crystal & space group & system & method & remark & result & measured \\
\hline
C40 CrSi$_{2}$ & P6$_{2}$22 & -1.2% uniaxial strain along [0001] & PBEsol & - & calculated VBM–CBM gap 0.32 eV & unstrained CrSi2 (C40, P6222): band gap 0.35 eV (thermal gap, resistivity and Hall effect) \\
Bi$_{2}$Se$_{3}$ & P2$_{1}$/m & -3% biaxial strain in the (100) plane & BLYP & - & volume 35.9 Å³/atom & unstrained Bi2Se3 (R-3m): volume 28.38 Å³/atom (diffraction) \\
NbZr2 & P6/mmm & on the lattice of HfZr2 & SevenNet-0 (machine-learned potential) & without LO-TO splitting & maximum zone-center phonon frequency (no LO-TO splitting) 148 cm-1 & - \\
InAl$_{3}$Ga$_{2}$N$_{6}$ & Cm & -3% biaxial strain in the (001) plane & r²SCAN & - & strain energy 29.51 meV/atom; ⟨σ$_{∥}$⟩ (tension positive) -14.39 GPa & - \\
BeCd4S5 & I-4 & at 2 GPa & HISS+SOC & - & calculated VBM–CBM gap 3.14 eV & - \\
In$_{7}$N$_{3}$Sb$_{4}$ & R3 & at 2 GPa & HSE06 & - & calculated VBM–CBM gap 0.00 eV & - \\
Mg5Se2Te3 & I-4m2 & -1.6% uniaxial strain along [001] & PBEsol & - & volume 30.2 Å³/atom & - \\
zinc-blende MgSe & F$\bar{4}$3m & -2.4% biaxial strain in the (111) plane & PBEsol & - & volume 25.4 Å³/atom & - \\